DFT results

## triclinic O17 V9 [P-1, no. 2]
HSE06 results
remark: doubtful: the cells may differ in a second way, such as a distortion that only some of them made, so their differences needn't come from the stated change
theoretical band gap: 0.65 eV

## tetragonal Pt1 Rh1 W6 [P4/mmm, no. 123], at 3 GPa
MACE-MPA-0 (machine-learned potential) results
volume: 15.4 Å³ per atom

## trigonal Ba1 Hf1 O8 Sb2 [P-3m1, no. 164]
r2SCAN results
density: 5.342 g/cm³
mean distance to the nearest neighbour: 1.965 Å
lattice constant a: 5.797 Å
lattice constant c: 7.341 Å
mean distance from the Sb site to its 4 nearest neighbours: 1.871 Å

## C3H9ClSn [P21/m]
DD-r2SCANH results
theoretical band gap: 8.09 eV

## tetragonal Ba1 F2 Li2 S2 Sr1 [P4mm, no. 99]
r2SCAN results
hole mass (harmonic mean over directions): 1.082 m_e

## ZrTi2Nb6 [C2/m]
HSE06 results
density of states within about 0.2 eV of the Fermi level: 1.083 states/eV per atom

## orthorhombic In5 S3 Sb3 [Pmm2, no. 25]
B1WC results
theoretical band gap: 0.61 eV

## tetragonal Co1 Ga5 Ni1 Ru3 [P4mm, no. 99], at 8 GPa
MACE-MPA-0 (machine-learned potential) results
volume: 12.8 Å³ per atom

## V3Fe4 [I4/mmm], +2% biaxial strain in the (001) plane
PBEsol results
remark: doubtful
lattice constant a: 2.935 Å
lattice constant c: 19.31 Å
density: 7.513 g/cm³
mean distance to the nearest neighbour: 2.467 Å
shortest distance from Fe to its first shell of neighbours: 2.461 Å
longest distance from Fe to its first shell of neighbours: 2.935 Å

## monoclinic C6H4S4 [P21/c, no. 14], at 6 GPa
HSE06+D3(BJ) results
theoretical smallest direct gap: 1.639 eV

## orthorhombic Al4 Co2 Ni1 Ru1 [Pmm2, no. 25]
MACE-MPA-0 (machine-learned potential) results
lowest optical phonon at the zone centre (negative if imaginary): 121.0 cm⁻¹

## CoPd3Au2Sn8 [Pm]
HSE06 results
density of states within about 0.4 eV of the Fermi level: 0.307 states/eV per atom

## Rb2PbHfSe4 [P-1], P-1 order
PET-MAD-S 1.6 (machine-learned potential) results
formation energy: -1.36 eV per atom

## orthorhombic Li1 Mo1 O1 P1 [Pmma, no. 51], (100) plane strained biaxially by +1.2%
r2SCAN results
volume: 14.5 Å³ per atom

## trigonal Cr1 N3 Ti1 V1 [P3m1, no. 156]
PBEsol results
remark: doubtful
formation energy: -1.20 eV per atom

## tetragonal Ca1 Ge2 Pd1 Pt1 [I-4m2, no. 119], using the CaCoPdGe2 cell parameters
HSE06 results
bulk modulus: 115 GPa

## Hf3Rh5 [Pbam]
BLYP results
volume: 17.2 Å³ per atom
measured: volume = 15.90 Å³/atom (diffraction)

## monoclinic Al5 Pt3 [C2/m, no. 12]
optPBE-vdW results
formation energy: -0.66 eV per atom

## triclinic C16H48Ge4Tl2P2 [P-1, no. 2]
DD-r2SCANH results
theoretical smallest direct gap: 5.833 eV

## monoclinic iron digermanide [C2/m, no. 12]
PBEsol results
lattice constant a: 8.666 Å
lattice constant b: 3.060 Å
lattice constant c: 7.174 Å
density: 8.034 g/cm³
mean distance to the nearest neighbour: 2.399 Å
β of the conventional cell: 119.1 °
measured: FeGe2 (tetragonal, I4/mcm): density = 7.7 g/cm³

## Ag3AsS4 [Pmn21], at 2 GPa
HSE06 results
lattice constant a: 7.762 Å
lattice constant b: 6.926 Å
lattice constant c: 6.581 Å
density: 4.944 g/cm³
mean distance to the nearest neighbour: 2.298 Å
shortest distance from As to its first shell of neighbours: 2.163 Å
measured: Ag3AsS4 (Pmn21): a = 7.801, b = 6.973, c = 6.567 Å (diffraction, on the paper's own axes)

## rhombohedral Ge3 Pb1 Te4 [R3m, no. 160], at 1 GPa
HSE06 results
volume: 29.5 Å³ per atom

## monoclinic Se4 Sn1 V1 [C2/m, no. 12]
r2SCAN+rVV10 results
remark: doubtful: it includes the strain energy of another functional's geometry
formation energy: -0.55 eV per atom

## LuZnF5 [C2/c]
r2SCAN results
theoretical smallest direct gap: 5.581 eV